Task: estimate the rev-vdW-DF2 result for molybdenum pentafluoride (C2/m).
Answer: total magnetic moment per atom 0.17 μB per atom

Task: estimate the hybrid DFT (HSE06) result for manganese selenate (Cmcm).
Answer: total magnetic moment per atom 0.83 μB per atom

Task: estimate the PBEsol+U result for rutile vanadium dioxide (sheared by +3% between the [001] and [100] axes).
Answer: total magnetic moment per atom 0.33 μB per atom

Q: What does DFT (PBEsol) give for HfFe2B2 (I4/mmm) (+1.5% biaxial strain in the (001) plane, other dimensions held)?
A: The total magnetic moment per atom is 0.00 μB per atom.

Task: estimate the DFT (PBEsol) result for BaCu3O4 (Cmmm) (+0.75% [001] uniaxial strain) (remark: doubtful).
Answer: total magnetic moment per atom 0.05 μB per atom

Task: estimate the DFT (r2SCAN) result for VRhCoPd (Pmmm) (remark: doubtful).
Answer: total magnetic moment per atom 0.19 μB per atom

Task: estimate the DFT (PBEsol) result for Ce2STeH2 (P-3m1).
Answer: total magnetic moment per atom 0.32 μB per atom

Task: estimate the DFT (r2SCAN) result for Co5In2Ni (R3m).
Answer: total magnetic moment per atom 1.22 μB per atom

Task: estimate the PBEsol0 result for Ba3IrO6 (C2/m) (+2.4% biaxial strain parallel to (010)).
Answer: total magnetic moment per atom 0.30 μB per atom

Task: estimate the hybrid DFT (HSE06) result for Fe4Cd3Ge (P4/mmm) (remark: doubtful: it relaxed to a cell whose proportions differ from the given one's by over 8%).
Answer: total magnetic moment per atom 1.53 μB per atom

Q: What does mBEEF give for Ag2MnSiSe4 (I-4) (lattice fixed to that of Na2MnSiSe4)?
A: The total magnetic moment per atom is 0.00 μB per atom.

Q: What does DFT (LDA) give for Co4Al3Si (P4/mmm) (at p = 5 GPa)?
A: The total magnetic moment per atom is 0.03 μB per atom.

Q: What does DFT (PBEsol) give for TiAg (Pm-3m) (remark: doubtful)?
A: The total magnetic moment per atom is 0.49 μB per atom.

Task: estimate the DFT (r2SCAN) result for Zr2FeAl3 (R-3m) (parallel spin configuration).
Answer: total magnetic moment per atom 0.27 μB per atom

Task: estimate the WC result for quaternary Heusler CrFeCoGe (F-43m).
Answer: total magnetic moment per atom 0.75 μB per atom
Measurements on CrFeCoGe (F-43m) find a saturation moment per atom of 0.75 μB (polycrystal, 5 K, M(H) in a PPMS).

Q: What does DFT (PBEsol) give for Fe5CoGa2 (Pbam) (-1.5% uniaxial deformation along [100], cell otherwise fixed)?
A: The total magnetic moment per atom is 1.62 μB per atom.

Task: estimate the HISS result for Cr2VNb2N5 (P-1) (ordered P-1 structure).
Answer: total magnetic moment per atom 0.70 μB per atom

Q: What does DFT (r2SCAN) give for Ru3Rh2Co2 (C2/m)?
A: The total magnetic moment per atom is 0.61 μB per atom.

Q: What does DFT (r2SCAN) give for Ni2Fe2Co2Pd (Pm) (Pm chemical order, 42% hetero-pairs)?
A: The total magnetic moment per atom is 1.58 μB per atom.

Task: estimate the DFT (r2SCAN) result for Ni2CoCuIn2 (P3m1) (+1.5% biaxial strain parallel to (0001)).
Answer: total magnetic moment per atom 0.28 μB per atom

Task: estimate the DFT (r2SCAN) result for IrNi5 (P-62m) (+1.5% biaxial strain parallel to (0001)).
Answer: total magnetic moment per atom 0.79 μB per atom

Task: estimate the r²SCAN+SOC result for LaTiAl2O6 (P4/mmm).
Answer: total magnetic moment per atom 0.10 μB per atom

Q: What does DFT (r2SCAN) give for FeCoPt4Ni4 (P4mm)?
A: The total magnetic moment per atom is 1.01 μB per atom.

Task: estimate the DFT (r2SCAN) result for Sr2RuFeS6 (C2/m).
Answer: total magnetic moment per atom 0.64 μB per atom

Task: estimate the DFT (PBEsol) result for URhIn (P-62m) (+1.5% biaxial strain in the (0001) plane, other dimensions held).
Answer: total magnetic moment per atom 0.64 μB per atom

Task: estimate the DFT (r2SCAN) result for Co4InSn2Sb (I4/mmm) (lattice fixed to that of Ag4InSn2Sb).
Answer: total magnetic moment per atom 0.79 μB per atom

Task: estimate the DFT (r2SCAN) result for V3Se4 (P-1).
Answer: total magnetic moment per atom 0.00 μB per atom

Q: What does hybrid DFT (HSE06) give for NiRu (Pm-3m) (lattice fixed to that of NiCu)?
A: The total magnetic moment per atom is 0.00 μB per atom.

Q: What does v2-sregTM give for Fe3In (Pm-3n) (lattice fixed to that of Fe3Cd)?
A: The total magnetic moment per atom is 1.84 μB per atom.

Q: What does PBEsol+SOC give for Fe2Pd (P-3m1)?
A: The total magnetic moment per atom is 1.98 μB per atom.

Q: What does PBEsol+SOC give for CsUZrTe5 (Pmma) (+0.75% shear strain between [001] and [010]) (remark: doubtful)?
A: The total magnetic moment per atom is 0.17 μB per atom.

Q: What does r²SCAN+rVV10 give for FeV2Si2 (P4/mbm)?
A: The total magnetic moment per atom is 0.55 μB per atom.